First-principles data

Formula, Symmetry, System, Theory, Result, experiment
Tl2O3, C2/m, -, r2SCAN, total magnetic moment per atom 0.00 μB/atom, -
KVB2O6, "Cc, no. 9", -, HSE06, calculated E_g 4.01 eV, -
Cu2HfS2Cl2, "P-3m1, no. 164", -, r2SCAN+rVV10, volume per atom 19.9 Å³ per atom, -
BaLa3PS4, Cmc21, -, PBE, total magnetic moment per atom 0.00 μB/atom, -
Ba2Mn2O5, "C2, no. 5", -, r2SCAN, theoretical density 5.98 g/cm^3; E_coh per atom 5.31 eV atom⁻¹, -
CaAl2O3(TeO3), "R3, no. 146", -, r2SCAN, formation enthalpy -2.61 eV atom⁻¹, -
ThPtGe, "P6_3/mmc, no. 194", no spin, r2SCAN+rVV10, calculated E_g 0.00 eV, -
YPdGa2, "Cmcm, no. 63", -, r2SCAN, total magnetic moment per atom 0.00 μB/atom, -
TlAg2AsSe4, "I-42m, no. 121", -, r2SCAN+rVV10, volume per atom 25.9 Å³ per atom, -
orthorhombic NaClO4, Cmcm, -, PBE, volume per atom 14.5 Å³ per atom, volume 13.58 Å³/atom (diffraction)
Cu2B3S2, I4/m, -, PBE, total magnetic moment per atom 0.00 μB/atom, -
Rb3LaF6, "R3, no. 146", temperature: 300, "PET-MAD, anharmonic (SCPH), static frequency at 300 K, on a structure that the potential relaxed and DFT didn't", static-limit frequency of the softest q = 0 optical phonon at 300 K from SCPH with a machine-learned force field 30 cm-1, -
Ba4Hf3O10, "I4/mmm, no. 139", -, PBE, formation enthalpy -3.24 eV atom⁻¹, -
Rb2CoSe2, "Ibam, no. 72", -, r2SCAN+rVV10, volume per atom 30.9 Å³ per atom, -
Li8Fe3Pd9, "Pmmm, no. 47", -, r2SCAN, volume per atom 13.4 Å³ per atom, -
Mg6Co7, "R-3m, no. 166", -, PBE, largest atomic magnetic moment 1.47 μB; saturation magnetic polarisation J_s 0.00 T; abs(P(E_F)) 0.0 %; FM stabilisation energy against the most favourable competing order -2 meV per magnetic atom, -
KRuO3, R-3, -, PBE, formation enthalpy -1.23 eV atom⁻¹, -
ZrVF6, "Fm-3m, no. 225", -, r2SCAN, total magnetic moment per atom 0.00 μB/atom, -
VMoB4, R-3m, -, r2SCAN, total magnetic moment per atom 0.00 μB/atom, -
YIn, "Cmcm, no. 63", -, r2SCAN, largest atomic magnetic moment 0.08 μB; saturation magnetic polarisation J_s 0.04 T; abs(P(E_F)) 34 %; FM stabilisation energy against the most favourable competing order 4 meV per magnetic atom, -
AgCuF8, C2/m, -, PBE, formation enthalpy -0.89 eV atom⁻¹, -
FeV2Se4, "Pm, no. 6", -, r2SCAN, total magnetic moment per atom 0.01 μB/atom, -
Li2NiF5, C2/m, "double counting: following, kelvin: 600", "PBEsol+DMFT at 600 K, paramagnetic", energy gap from paramagnetic DMFT 5.0 eV; maximum persistent local magnetic moment along one axis in the paramagnetic state (DMFT) 2.8 μB; largest instantaneous local magnetic moment along one axis from DMFT 2.84 μB, -
NdH2F, "Fm-3m, no. 225", -, r2SCAN, theoretical density 6.56 g/cm^3, -
CsCl, "I4/mmm, no. 139", -, PBE, volume per atom 68.1 Å³ per atom, CsCl (Pm-3m): volume 34.84 Å³/atom (diffraction)
Sc2Ni2AlSi, "Pmc2_1, no. 26", -, r2SCAN, formation enthalpy -0.75 eV atom⁻¹, -
Cd3Zn, "R-3m, no. 166", -, r2SCAN, formation enthalpy 0.08 eV atom⁻¹, -
beta-FeB, -, -, PBE, volume per atom 8.0 Å³ per atom, "volume 8.23 Å³/atom (300 K, diffraction)"
KPaOF4, Cmmm, -, "the learned potential PET-MAD, at its own relaxed structure and not DFT's", "volume after relaxation with a machine learning potential 22.24 Å³ per atom; E_f (MLIP energies, MLIP-relaxed geometries) -3.780 eV atom⁻¹; machine-learned force field energy above the hull of competing phases at MLFF-optimised geometries 75 meV atom⁻¹", -
Hg2SiTe4, "I-4, no. 82", -, HSE06, calculated E_g^dir 1.26 eV, -
RbPbF3, R3c, -, PBEsol, total magnetic moment per atom 0.00 μB/atom, -
Ag3AsSe3, "R3c, no. 161", -, r2SCAN, formation enthalpy -0.14 eV atom⁻¹, "formation enthalpy -102 kJ/mol (at 298 K, by electromotive force measurements)"